When Mo2Ga2C (P63/mmc) is measured, the bulk modulus is 139 GPa (synchrotron X-ray diffraction in a diamond anvil cell). hexagonal Mo2Ga2C (space group P6_3/mmc) was studied in DFT-r2SCAN, where its bulk modulus B equals 166 GPa.
Within DFT-r2SCAN, hexagonal Tc6RuPt (space group P-6m2) is found to have a bulk modulus B of 313 GPa.
Within DFT-r2SCAN, triclinic Y2Zr2O7 (space group P-1) is found to have a bulk modulus B of 153 GPa.
Within DFT-r2SCAN, cubic Y11Fe12C18 (space group I-43m) is found to have a bulk modulus B of 156 GPa.
SnIrO4 (space group Cmmm) was studied in DFT-r2SCAN, where its bulk modulus B equals 235 GPa.
Within DFT-r2SCAN, tetragonal BaRh2Ge2 (space group I4/mmm) is found to have a bulk modulus B of 71 GPa.
Within DFT-PBEsol, cubic Zr7MnCo12CuSn7 (space group F-43m) is found to have a bulk modulus B of 159 GPa.
rhombohedral NaSiB3 (space group R-3m) was studied in DFT-r2SCAN, where its bulk modulus B equals 112 GPa.
Ga2VO4 (space group Imma) was studied in DFT-r2SCAN, where its bulk modulus B equals 198 GPa.
Within DFT-r2SCAN, tetragonal BaOs2B2 (space group I4/mmm) is found to have a bulk modulus B of 101 GPa.
Within DFT-r2SCAN, tetragonal Tc5Si3 (space group P4/mmm) is found to have a bulk modulus B of 288 GPa.
Within r2SCAN+rVV10, rhombohedral Li5Nb5Rh5Tl2In3 (space group R3m) is found to have a bulk modulus B of 153 GPa.
orthorhombic MgCo2O4 (space group Cmcm) was studied in DFT-r2SCAN, where its bulk modulus B equals 228 GPa.
Within r2SCAN+rVV10, monoclinic BaPdAs2O7 (space group C2/m) is found to have a bulk modulus B of 46 GPa.
Within DFT-r2SCAN, hexagonal BaMoO3 (space group P6_3/mmc) is found to have a bulk modulus B of 137 GPa.
Within r2SCAN+rVV10, orthorhombic Rb2CdGeTe4 (space group Fddd) is found to have a bulk modulus B of 15 GPa.
Sc3AlO (space group Pm-3m) was studied in DFT-r2SCAN, where its bulk modulus B equals 109 GPa.
Within DFT-r2SCAN, orthorhombic RbKCdSn (space group Pmmn) is found to have a bulk modulus B of 14 GPa.
Within r2SCAN+rVV10, orthorhombic MgIn4ON4 (space group Cmc2_1) is found to have a bulk modulus B of 135 GPa.
Within DFT-r2SCAN, cubic BeAl31As32 (space group P-43m) is found to have a bulk modulus B of 76 GPa.
tetragonal CaYTe2 (space group P4/mmm) was studied in DFT-r2SCAN, where its bulk modulus B equals 53 GPa.
Within r2SCAN+rVV10, orthorhombic MgZn2S3 (space group Imm2) is found to have a bulk modulus B of 74 GPa.
Within r2SCAN+U, orthorhombic BiCrO3 is found to have a bulk modulus B of 191 GPa.
In the lab, TiTe2 (P-3m1) shows a bulk modulus of 28.6 GPa (1T, CdI2-type trigonal, powder, high-pressure synchrotron XRD). 1T-TiTe2 (space group P-3m1) was studied in DFT-r2SCAN, where its bulk modulus B equals 21 GPa.